Calculated properties

A15 Ti3Ir [Pm-3n], +2.25% uniaxial strain along [110]; DFT (PBEsol); volume: 15.3 Å3/atom [experiment: unstrained Ti3Ir (Pm-3n): volume 15.71 Å³/atom (diffraction)]
UPtGa5 [P4/mmm]; PET-OMat-S (machine-learned potential) (remark: not the ground state); volume: 18.6 Å3/atom
AuIn2 [Fm-3m], +1.5% uniaxial strain along [111]; PET-MAD-S 1.6 (machine-learned potential); volume: 23.8 Å3/atom [experiment: unstrained AuIn2 (Fm-3m): volume 22.91 Å³/atom (diffraction)]
Nb2WSi3C6 [P3m1], -1% uniaxial strain along [1-100]; DFT (PBEsol); volume: 11.8 Å3/atom
barium strontium gallium oxide BaSrGa4O8 [P1]; MACE-MPA-0 (machine-learned potential); volume: 15.9 Å3/atom
Hf2RuAl3 [P63/mmc], +2.4% uniaxial strain along [11-20]; HSEsol; volume: 16.6 Å3/atom
Ag2CuAl5 intermetallic [Cmmm], -2.25% biaxial strain in the (010) plane; DFT (PBEsol); volume: 15.1 Å3/atom
Fe3InSn2 intermetallic [P6/mmm], at 8 GPa; MACE-MPA-0 (machine-learned potential); volume: 16.9 Å3/atom
MgSc2GeN4 [I-42m], -0.5% uniaxial strain along [100]; DFT (PBEsol); volume: 13.1 Å3/atom
potassium copper arsenide K5CuAs2 [R-3m]; GAM; volume: 34.0 Å3/atom [experiment: K5CuAs2 (P63/mmc): volume 29.38 Å³/atom (diffraction)]
hafnium titanium bismuth arsenide Hf3TiBi2As2 [P-6m2]; PET-MAD-S 1.6 (machine-learned potential); volume: 21.7 Å3/atom
MoPt4 intermetallic [I4/m], -1.2% biaxial strain in the (001) plane; PET-MAD-S 1.6 (machine-learned potential); volume: 15.1 Å3/atom
CoCu3Al8 intermetallic [C222]; r2SCAN meta-GGA; volume: 14.1 Å3/atom
Mg2PdAl [P4/mmm], -3.6% uniaxial strain along [100]; MACE-MPA-0 (machine-learned potential); volume: 17.2 Å3/atom
yttrium scandium indium nitride YSc2In3N6 [Cm]; PET-MAD-S 1.6 (machine-learned potential); volume: 12.5 Å3/atom
gold copper iron oxide AuCuFe2O4 [P-6m2], +1.2% biaxial strain in the (0001) plane; PET-OMat-S (machine-learned potential); volume: 12.5 Å3/atom
magnesium nickel oxide Mg2NiO4 [Cmmm]; HSE06 hybrid DFT; volume: 10.0 Å3/atom
scandium palladium germanide Sc5PdGe4 [P4/mmm]; vdW-DF2; volume: 20.2 Å3/atom
molybdenum silver selenide Mo6AgSe8 [R-3]; PET-OMat-S (machine-learned potential); volume: 21.2 Å3/atom
Al3GaP4S12Se4 [P1], +1% biaxial strain in the (001) plane; PET-MAD-S 1.6 (machine-learned potential); volume: 24.2 Å3/atom
Ag3Cu3Sn2 intermetallic [Pmmm]; PET-OMat-S (machine-learned potential); volume: 17.1 Å3/atom
MgAg2SiTe4 [I-42m], -1% uniaxial strain along [110]; N12; volume: 30.5 Å3/atom
lanthanum nickel arsenide LaNiAs [P6_3/mmc]; PET-OMat-S (machine-learned potential); volume: 20.6 Å3/atom
Zr2AgAuCd4 intermetallic [Amm2]; DFT (PBEsol); volume: 19.6 Å3/atom
LaNi2Ge [Cmcm], +0.8% biaxial strain in the (001) plane; CHGNet 0.3.0 (machine-learned potential); volume: 18.1 Å3/atom
α-iron(III) oxide [R-3c]; r2SCAN meta-GGA; volume: 10.3 Å3/atom [experiment: volume 10.04 Å³/atom (diffraction)]
palladium silicide Pd3Si4 [C2/m]; SevenNet-0 (machine-learned potential); volume: 16.2 Å3/atom
CBr3F3Ge [C2/m], at 1 GPa; r²SCAN+rVV10; volume: 21.7 Å3/atom
Al2SSe2 [I41md], at 2 GPa; HSE06 hybrid DFT; volume: 25.7 Å3/atom
barium zirconium titanium oxide BaZrTi2O7 [C2]; r²SCAN-L; volume: 15.3 Å3/atom
Sr2CaAl7 intermetallic [P-4m2]; OFR2; volume: 24.2 Å3/atom
caesium oxide [Pnnm]; SCAN; volume: 32.6 Å3/atom [experiment: Cs2O (R-3m): volume 33.10 Å³/atom (diffraction)]